Simulation summary

Within HSE, cubic double perovskite Sr$_{2}$AlNbO$_{6}$ is found to have a mass density of 5.533 g/cm^3, an avg. NN distance r$_{NN}$ of 2.087 Å, a lattice constant a of 7.772 Å and a mean distance d$_{avg}$ of the 6 nearest atoms from the Nb site of 1.971 Å. Experimentally, Sr2AlNbO6 (Fm-3m) has a = 7.786 Å (experimental cell edge).
Zr3BN (space group R32) was studied in r²SCAN, where its mass density equals 6.397 g/cm^3, its avg. NN distance r$_{NN}$ equals 2.257 Å, its lattice constant a equals 5.840 Å, its cell parameter along the c axis equals 15.74 Å and its mean distance d$_{avg}$ of the 6 nearest atoms from the B site equals 2.370 Å.
Within r²SCAN, Ti2Al (space group Cmcm) is found to have a mass density of 4.123 g/cm^3, an avg. NN distance r$_{NN}$ of 2.792 Å, a lattice constant a of 3.866 Å, a b lattice parameter of 12.70 Å, a cell parameter along the c axis of 4.027 Å and a mean distance between the Ti site and its first-shell neighbors of 2.938 Å.
Within GGA-PBEsol, SrMn$_{2}$As$_{2}$ (space group P-3m1) (remark: not the ground state) is found to have a mass density of 5.914 g/cm^3, an avg. NN distance r$_{NN}$ of 2.500 Å, a lattice constant a of 3.940 Å, a cell parameter along the c axis of 7.254 Å and a mean distance d$_{avg}$ of the 4 nearest atoms from the As site of 2.391 Å.
Within HSE, RbLiO (space group F-43m) is found to have a mass density of 3.191 g/cm^3, an avg. NN distance r$_{NN}$ of 2.636 Å, a lattice constant a of 6.088 Å and a mean distance d$_{avg}$ of the 4 nearest atoms from the Li site of 2.636 Å.
Within r²SCAN, RbO$_{2}$Cl (space group Cmcm) is found to have a mass density of 3.168 g/cm^3, an avg. NN distance r$_{NN}$ of 1.918 Å, a lattice constant a of 6.344 Å, a b lattice parameter of 6.465 Å, a cell parameter along the c axis of 7.817 Å and a mean distance d$_{avg}$ of the 8 nearest atoms from the Rb site of 3.043 Å.
Within r²SCAN, BaSrCuGa (space group R3m) is found to have a mass density of 4.135 g/cm^3, an avg. NN distance r$_{NN}$ of 2.931 Å, a lattice constant a of 4.420 Å, a cell parameter along the c axis of 25.51 Å and a mean distance d$_{avg}$ of the 3 nearest atoms from the Cu site of 2.552 Å.
CaZn$_{2}$Al$_{2}$Se$_{6}$ (space group P1) was studied in r²SCAN, where its mass density equals 4.012 g/cm^3, its avg. NN distance r$_{NN}$ equals 2.422 Å, its lattice constant a equals 7.233 Å, its b lattice parameter equals 7.258 Å, its cell parameter along the c axis equals 7.477 Å and its mean distance d$_{avg}$ of the 4 nearest atoms from the Zn site equals 2.455 Å.
Within r²SCAN, Ag2CuTaTe4 (space group P-42m) is found to have a mass density of 6.523 g/cm^3, an avg. NN distance r$_{NN}$ of 2.637 Å, a lattice constant a of 6.398 Å, a cell parameter along the c axis of 6.036 Å and a mean distance d$_{avg}$ of the 4 nearest atoms from the Ta site of 2.676 Å.
Mg$_{2}$V$_{2}$O$_{7}$ (space group C2/m) was studied in r²SCAN, where its mass density equals 3.290 g/cm^3, its avg. NN distance r$_{NN}$ equals 1.774 Å, its lattice constant a equals 6.379 Å, its b lattice parameter equals 8.611 Å, its cell parameter along the c axis equals 4.940 Å and its angle β between the conventional lattice vectors a and c equals 102.5 degrees. Experimentally, Mg2V2O7 (phase not stated) has a density of 3.1 g/cm³ (298 K).
Within r²SCAN, Ba2CaH6 (space group Fm-3m) is found to have a mass density of 3.466 g/cm^3, an avg. NN distance r$_{NN}$ of 2.346 Å, a lattice constant a of 8.503 Å and a mean distance d$_{avg}$ of the 6 nearest atoms from the Ca site of 2.157 Å.
Within HSE, Cs$_{2}$ScO$_{6}$Cl (space group Fm-3m) is found to have a mass density of 5.605 g/cm^3, an avg. NN distance r$_{NN}$ of 2.003 Å, a lattice constant a of 8.062 Å and a mean distance d$_{avg}$ of the 3 nearest atoms from the Cs site of 2.867 Å.
CsCl-type NiAl (uniaxial [110] strain of -2%) was studied in r²SCAN, where its mass density equals 6.119 g/cm^3, its avg. NN distance r$_{NN}$ equals 2.457 Å, its minimum first-shell distance around Al equals 2.457 Å, its longest Al bond length in the first coordination shell equals 2.487 Å and its average strain perpendicular to the loading direction equals 0.556 %. In the lab, unstrained NiAl (Pm-3m) shows a density of 5.86 g/cm³.
BaLa$_{2}$Ru (space group R3m) was studied in r²SCAN, where its mass density equals 5.479 g/cm^3, its avg. NN distance r$_{NN}$ equals 3.194 Å, its lattice constant a equals 4.245 Å, its cell parameter along the c axis equals 30.07 Å and its mean distance d$_{avg}$ of the 6 nearest atoms from the Ru site equals 2.846 Å.
SrMgIrGa (space group R3m) was studied in r²SCAN, where its mass density equals 6.562 g/cm^3, its avg. NN distance r$_{NN}$ equals 2.752 Å, its lattice constant a equals 4.366 Å, its cell parameter along the c axis equals 17.19 Å and its mean distance d$_{avg}$ of the 6 nearest atoms from the Ir site equals 2.614 Å.
Within r²SCAN, ordered Sn$_{0.1}$Si$_{0.3}$Ge$_{0.6}$ (space group Cm) is found to have a mass density of 4.608 g/cm^3, an avg. NN distance r$_{NN}$ of 2.418 Å, a lattice constant a of 20.89 Å, a b lattice parameter of 4.022 Å, a cell parameter along the c axis of 5.692 Å and an angle β between the conventional lattice vectors a and c of 105.7 degrees.
Within r²SCAN, Pt5Pd (space group Cmmm) is found to have a mass density of 19.70 g/cm^3, an avg. NN distance r$_{NN}$ of 2.768 Å, a lattice constant a of 3.934 Å, a b lattice parameter of 11.80 Å, a cell parameter along the c axis of 3.930 Å and a mean distance d$_{avg}$ of the 12 nearest atoms from the Pd site of 2.777 Å.
Pb$_{2}$BiNbO$_{6}$ (space group P4/mmm) was studied in r²SCAN, where its mass density equals 8.860 g/cm^3, its avg. NN distance r$_{NN}$ equals 2.235 Å, its lattice constant a equals 4.243 Å, its cell parameter along the c axis equals 8.455 Å and its mean distance d$_{avg}$ of the 6 nearest atoms from the Bi site equals 2.184 Å.
Within r²SCAN, Y$_{3}$PtNi$_{2}$ (space group P4/mmm) is found to have a mass density of 8.078 g/cm^3, an avg. NN distance r$_{NN}$ of 2.946 Å, a lattice constant a of 3.403 Å, a cell parameter along the c axis of 10.28 Å and a mean distance d$_{avg}$ of the 8 nearest atoms from the Pt site of 2.984 Å.
Within r²SCAN, RuRh (space group P4/nmm) is found to have a mass density of 12.44 g/cm^3, an avg. NN distance r$_{NN}$ of 2.665 Å, a lattice constant a of 2.678 Å, a cell parameter along the c axis of 7.596 Å and a mean distance d$_{avg}$ of the 12 nearest atoms from the Rh site of 2.692 Å.
CaOs$_{2}$As$_{2}$ (space group I4/mmm) was studied in r²SCAN, where its mass density equals 10.35 g/cm^3, its avg. NN distance r$_{NN}$ equals 2.598 Å, its lattice constant a equals 4.219 Å, its cell parameter along the c axis equals 10.28 Å and its mean distance d$_{avg}$ of the 4 nearest atoms from the Os site equals 2.427 Å.
Ti$_{2}$GaS (space group R3m) was studied in r²SCAN, where its mass density equals 5.085 g/cm^3, its avg. NN distance r$_{NN}$ equals 2.461 Å, its lattice constant a equals 3.309 Å, its cell parameter along the c axis equals 20.41 Å and its mean distance d$_{avg}$ of the 13 nearest atoms from the Ga site equals 3.070 Å.
YNbO$_{4}$ (space group Cmmm) was studied in HSE, where its mass density equals 5.188 g/cm^3, its avg. NN distance r$_{NN}$ equals 2.012 Å, its lattice constant a equals 6.879 Å, its b lattice parameter equals 7.111 Å, its cell parameter along the c axis equals 3.217 Å and its mean distance d$_{avg}$ of the 6 nearest atoms from the Y site equals 2.238 Å. Experiment gives YNbO4 (C2/c) a density of 5.52 g/cm³.
Fe$_{3}$RuGa$_{12}$ (space group Amm2) was studied in HSE, where its mass density equals 7.179 g/cm^3, its avg. NN distance r$_{NN}$ equals 2.367 Å, its lattice constant a equals 6.524 Å, its b lattice parameter equals 8.861 Å, its cell parameter along the c axis equals 8.845 Å and its average bond length from Fe to its 9 closest atoms equals 2.456 Å.
Within r²SCAN, Be4SO3 (space group P-43m) is found to have a mass density of 2.807 g/cm^3, an avg. NN distance r$_{NN}$ of 1.752 Å, a lattice constant a of 4.095 Å, an average bond length from S to its 4 closest atoms of 1.944 Å and an average bond length from O to its 4 closest atoms of 1.724 Å.
SrMoSe$_{4}$ (space group I4$_{1}$/a) was studied in r²SCAN, where its mass density equals 4.604 g/cm^3, its avg. NN distance r$_{NN}$ equals 2.467 Å, its lattice constant a equals 6.611 Å, its cell parameter along the c axis equals 16.49 Å and its mean distance between the Se site and its first-shell neighbors equals 2.319 Å.
Within r²SCAN, HfRh$_{2}$Pd (space group P4/mmm) is found to have a mass density of 13.37 g/cm^3, an avg. NN distance r$_{NN}$ of 2.769 Å, a lattice constant a of 3.977 Å, a cell parameter along the c axis of 3.854 Å and a mean distance d$_{avg}$ of the 12 nearest atoms from the Hf site of 2.784 Å.
Ca$_{2}$GeAl (space group Cmcm) was studied in r²SCAN, where its mass density equals 3.148 g/cm^3, its avg. NN distance r$_{NN}$ equals 2.914 Å, its lattice constant a equals 9.029 Å, its b lattice parameter equals 7.725 Å, its cell parameter along the c axis equals 5.439 Å and its mean distance d$_{avg}$ of the 2 nearest atoms from the Ge site equals 2.763 Å.
MoPt$_{3}$ (space group P6$_{3}$/mmc) was studied in r²SCAN, where its mass density equals 18.55 g/cm^3, its avg. NN distance r$_{NN}$ equals 2.707 Å, its lattice constant a equals 5.527 Å, its cell parameter along the c axis equals 4.610 Å and its average bond length from Pt to its 12 closest atoms equals 2.788 Å.
Within HSE, AgCuZnSiTe$_{3}$Se (space group P1) is found to have a mass density of 5.566 g/cm^3, an avg. NN distance r$_{NN}$ of 2.487 Å, a lattice constant a of 6.010 Å, a b lattice parameter of 6.055 Å, a cell parameter along the c axis of 7.279 Å and an average bond length from Se to its 4 closest atoms of 2.494 Å.
Within r²SCAN, TeS$_{3}$ (space group R-3c) is found to have a mass density of 4.292 g/cm^3, an avg. NN distance r$_{NN}$ of 2.659 Å, a lattice constant a of 6.710 Å, a cell parameter along the c axis of 13.32 Å and a mean distance d$_{avg}$ of the 2 nearest atoms from the S site of 2.659 Å.
ordered In$_{0.4}$Al$_{0.6}$As (space group I-4m2) was studied in r²SCAN, where its mass density equals 4.554 g/cm^3, its avg. NN distance r$_{NN}$ equals 2.516 Å, its lattice constant a equals 4.130 Å, its cell parameter along the c axis equals 29.30 Å and its mean distance d$_{avg}$ of the 4 nearest atoms from the In site equals 2.614 Å.